Computed values

Within r2SCAN+D3(BJ), Y3ScO6 (R-3) (+2% uniaxial strain parallel to [11-20]) is found to have a mean atomic volume of 14.1 Å3/atom. Y2O3 (C2/m) was studied in HSE06, where its mean atomic volume equals 13.4 Å3/atom. Experimentally, Y2O3 (Ia-3) has a volume of 14.87 Å³/atom (diffraction).